Crystal  Space group  Method  Result  experimental value
Ta2Nb4C3  Cm, monoclinic  r²SCAN  density 10.13 g/cm³; mean distance to the nearest neighbour 2.192 Å; lattice constant a 11.31 Å; lattice constant b 3.127 Å; lattice constant c 7.348 Å; β of the conventional cell 104.0 °  -
ZnY2Se4  I-42m, tetragonal  PBE  density 4.727 g/cm³; mean distance to the nearest neighbour 2.576 Å; lattice constant a 6.833 Å; lattice constant c 8.412 Å; mean distance from the Y site to its 4 nearest neighbours 2.781 Å  -
Pb3Ge5  Pm  PBEsol  density 7.020 g/cm³; mean distance to the nearest neighbour 2.613 Å; lattice constant a 7.516 Å; lattice constant b 4.334 Å; lattice constant c 14.30 Å; β of the conventional cell 90.40 °  -
PbSeO3  P2_1/m, monoclinic  PBEsol  density 7.095 g/cm³; mean distance to the nearest neighbour 1.870 Å; lattice constant a 4.498 Å; lattice constant b 5.533 Å; lattice constant c 6.563 Å; β of the conventional cell 106.7 °  density 7.07 g/cm³ (molybdomenite, synthetic), a = 4.544, b = 5.514, c = 6.634 Å (single crystal, single-crystal X-ray diffraction, on the paper's own axes)
rutile HfO2  -  r²SCAN  density 9.398 g/cm³; lattice constant c 3.206 Å  HfO2 (phase not stated): density 10.1 g/cm³
Ti2Sn2S7Se  P3m1, trigonal  rev-vdW-DF2  density 4.112 g/cm³; mean distance to the nearest neighbour 2.523 Å; lattice constant a 3.572 Å; lattice constant c 23.26 Å; mean distance from the Ti site to its 6 nearest neighbours 2.465 Å  -
Ni2AuSn  Fm-3m  PBEsol  density 12.59 g/cm³; mean distance to the nearest neighbour 2.647 Å; lattice constant a 6.113 Å; mean distance from the Au site to its 8 nearest neighbours 2.647 Å  -
IrNi4Si10  Immm, orthorhombic  PBE  density 5.667 g/cm³; mean distance to the nearest neighbour 2.358 Å; lattice constant a 3.899 Å; lattice constant b 5.471 Å; lattice constant c 19.45 Å; mean distance from the Ir site to its 8 nearest neighbours 2.456 Å  -
HfGeO4  Pmmn, orthorhombic  PBE  density 7.084 g/cm³; mean distance to the nearest neighbour 1.933 Å; lattice constant a 3.135 Å; lattice constant b 3.772 Å; lattice constant c 12.49 Å; mean distance from the Ge site to its 4 nearest neighbours 1.919 Å  -
CoAs  P63mc  PBEsol  density 7.797 g/cm³; mean distance to the nearest neighbour 2.278 Å; lattice constant a 2.930 Å; lattice constant c 7.669 Å; shortest distance from Co to another atom 2.278 Å  CoAs (orthorhombic, Pnma): density 8.22 g/cm³ (298 K)
InGa2PBi2  I-4m2, tetragonal  PBEsol  density 6.656 g/cm³; mean distance to the nearest neighbour 2.617 Å; lattice constant a 4.318 Å; lattice constant c 18.82 Å; mean distance from the Bi site to its 4 nearest neighbours 2.774 Å  -
Zr3GeO8  C2/m, monoclinic  PBEsol  density 5.544 g/cm³; mean distance to the nearest neighbour 1.981 Å; lattice constant a 9.404 Å; lattice constant b 6.340 Å; lattice constant c 4.765 Å; β of the conventional cell 90.17 °  -